Calculated properties

## VTaS5 (I4mm, no. 107)
MACE-MPA-0 (machine-learned potential) results
volume: 32 Å3/atom

## strontium titanium trioxide (P4mm, no. 99)
PET-OMat-S (machine-learned potential) results
volume: 12 Å3/atom
expt.: SrTiO3 (Pm-3m): volume 11.91 Å³/atom (diffraction)

## Bi10SnCu4 (R3m, no. 160)
DFT (LDA) results
remark: doubtful: the cell's symmetry or starting geometry may have kept it from a lower structure
volume: 34 Å3/atom

## ReMo2TaS8 (Pmm2, no. 25)
r2SCAN+D3(BJ) results
volume: 18 Å3/atom

## lead zirconate titanate 50/50 (P4mm, no. 99), under uniaxial strain of +1.5% in the [100] direction
DFT-PBEsol results
volume: 13 Å3/atom

## ordered Si0.5Ge0.5 (P-3m1, no. 164), under uniaxial strain of -1.5% in the [0001] direction
GFN1-xTB (tight binding) results
volume: 23 Å3/atom

## W3Ge2Si4 (Cm, no. 8), at 2 GPa
DFT-r2SCAN results
volume: 14 Å3/atom

## FeAlF5 (Immm)
vdW-DF2 results
volume: 13 Å3/atom
expt.: volume 11.71 Å³/atom (diffraction)

## Nb3TaO8 (C222), +2% biaxial strain in the (100) plane
PET-OMat-S (machine-learned potential) results
volume: 13 Å3/atom

## 8H-carborundum (P63mc, no. 186), under biaxial strain of -1.5% in the (10-10) plane
DFT-PBEsol results
volume: 10 Å3/atom
expt.: unstrained SiC (8-layer polytype, P63mc): volume 10.34 Å³/atom (diffraction)

## NbTaLi2O6 (C2, no. 5), under biaxial strain of -1.5% in the (001) plane
SevenNet-0 (machine-learned potential) results
volume: 12 Å3/atom

## Pb2SSe (R-3m), -1.5% uniaxial strain along [1-100]
DFT (LDA) results
volume: 26 Å3/atom

## GeSi2N4 (R3m, no. 160), under uniaxial strain of +1.5% in the [0001] direction
PET-OMat-S (machine-learned potential) results
volume: 9 Å3/atom

## wurtzite boron monophosphide, under biaxial strain of -1% in the (0001) plane
GFN1-xTB (tight binding) results
volume: 12 Å3/atom
expt.: unstrained BP (F-43m): volume 11.68 Å³/atom (diffraction)

## ZrSi2 (Cmcm)
DFT (LDA) results
volume: 16 Å3/atom
expt.: volume 16.79 Å³/atom (diffraction)

## CoAl (P213), +1% uniaxial strain along [001]
DFT-r2SCAN results
volume: 12 Å3/atom

## lutetium orthoaluminate (P63/mmc, no. 194)
DFT-PBEsol results
volume: 11 Å3/atom

## Al2Ga3ScN6 (P3m1, no. 156), at 8 GPa
PET-OMat-S (machine-learned potential) results
volume: 11 Å3/atom

## Co2PtPdO4 (C2/m, no. 12)
PET-OMat-S (machine-learned potential) results
volume: 10 Å3/atom

## delafossite AlAuO2 (R-3m, no. 166)
DFT-PBEsol results
volume: 11 Å3/atom

## iron monoselenide (P4/nmm, no. 129)
rev-vdW-DF2 results
remark: doubtful
volume: 18 Å3/atom
expt.: volume 19.65 Å³/atom (293 K, diffraction)

## Cs2CaF4 (I4/mmm)
DFT (LDA) results
volume: 20 Å3/atom

## WTi (Cmmm, no. 65)
DFT (LDA) results
volume: 15 Å3/atom

## SnTiCa2O6 (P4/mmm, no. 123)
PET-OMat-S (machine-learned potential) results
volume: 13 Å3/atom

## TaHfCSi (R3m, no. 160), under biaxial strain of +1.2% in the (0001) plane
PET-MAD-S 1.6 (machine-learned potential) results
volume: 15 Å3/atom

## Mo3Nb2HfN6 (P-6m2, no. 187), P-6m2 ordered phase, 17% dissimilar pairs
DFT-PBEsol results
volume: 10 Å3/atom

## FeMn2K3O6 (P-1, no. 2)
PBE+U results
volume: 17 Å3/atom

## SnSe (Cmcm)
vdW-DF-C09 results
volume: 27 Å3/atom
expt.: SnSe (Fm-3m): volume 27.27 Å³/atom (diffraction)

## GaYO3 (P63/mmc, no. 194), at 3 GPa
DFT-PBEsol results
volume: 12 Å3/atom

## Cr2Ca2O5 (Pbam, no. 55), under biaxial strain of -1% in the (001) plane
PET-OMat-S (machine-learned potential) results
remark: not the ground state
volume: 12 Å3/atom

## Ca2Sm2Ni4Si3 (Cmcm)
DFT-PBE results
volume: 19 Å3/atom

## Ag4In (P-6m2)
r2SCAN+rVV10 results
volume: 18 Å3/atom